## monoclinic SnHgAg2TeSe3 (space group Cm)
HISS results
calculated band gap: 0.58 eV

## rhombohedral B4P2AsSb (space group R3m), at 3 GPa
r²SCAN results
calculated band gap: 0.43 eV

## monoclinic Ga2In2NAs3 (space group Cm)
r2SCAN-L results
calculated band gap: 0.00 eV

## rhombohedral Cu3Ba2 (space group R-3m)
r2SCAN+SOC results
calculated band gap: 0.00 eV

## orthorhombic CaSr2BaS4 (space group Cmmm)
MS0 results
calculated band gap: 2.94 eV

## monoclinic Cu3Rh2IrMg6 (space group C2/m), at 6 GPa
r²SCAN results
calculated band gap: 0.00 eV

## rhombohedral Sc2O3 (space group R-3)
LDA results
calculated band gap: 4.01 eV
experiment: Sc2O3 (Ia-3): band gap 6.3 eV

## Fr2CuAgTiS4 (space group C222), +1% uniaxial strain along [010]
HSE06 results
calculated band gap: 2.50 eV